Simulation summary

crystal & symmetry & case & method & remark & maximum zone-center phonon frequency (no LO-TO splitting) [cm^-1] & measured \\
\hline
Hf2CN4 & No. 164 & - & GGA-PBEsol & without LO-TO splitting & 2111 & - \\
TaVGe & I4/mmm & - & MACE-MPA-0 (machine-learned potential) & without LO-TO splitting & 291 & - \\
CdI2-type SiS2 & - & +1.5% equibiaxial strain in (0001) & r²SCAN+D3(BJ) & without LO-TO splitting & 561 & unstrained SiS2 (bulk chain structure of edge-sharing tetrahedra, Ibam): highest zone-centre phonon 630 cm⁻¹ (Raman) \\
B3GaP4 & No. 156 & - & LDA & without LO-TO splitting & 763 & - \\
ScNi4Pb & No. 65 & with the lattice vectors of ScNi4Ga & GGA-PBEsol & without LO-TO splitting & 436 & - \\
InSc2Zr & No. 123 & - & PET-MAD-S 1.6 (machine-learned potential) & without LO-TO splitting & 192 & - \\
CaTa2O6 & No. 123 & - & SevenNet-l3i5 (machine-learned potential) & without LO-TO splitting & 879 & - \\
Hf3SnO8 & No. 121 & - & r²SCAN & without LO-TO splitting & 728 & - \\
ordered In0.25Ga0.75P0.5Sb0.5 & No. 5 & - & r²SCAN & without LO-TO splitting & 350 & - \\
Ni2Ga2Sn & No. 164 & -4.5% equibiaxial strain in (0001) & r²SCAN & without LO-TO splitting & 260 & - \\
Ba2CaMoO6 & No. 12 & - & GGA-PBEsol & without LO-TO splitting & 786 & Ba2CaMoO6 (Fm-3m): highest zone-centre phonon 802 cm⁻¹ (powder, Raman) \\
ordered Ir3Si0.5Ge0.5 & No. 121 & [001] axis strained by +2.25%, remaining dimensions unchanged & r²SCAN & without LO-TO splitting & 383 & - \\
TaSi2C3 & No. 156 & +1% strain applied along the [0001] axis & MACE-MPA-0 (machine-learned potential) & without LO-TO splitting & 715 & - \\
Ti2Cd & No. 139 & with the lattice vectors of Ti2Ir & PET-OMat-S (machine-learned potential) & without LO-TO splitting & 318 & - \\
Ni3Si & No. 221 & [110] axis strained by +2%, remaining dimensions unchanged & HSE03 & without LO-TO splitting & 322 & - \\
ordered HfTa0.5Nb0.5Ge & No. 115 & - & PET-MAD-S 1.6 (machine-learned potential) & without LO-TO splitting & 250 & - \\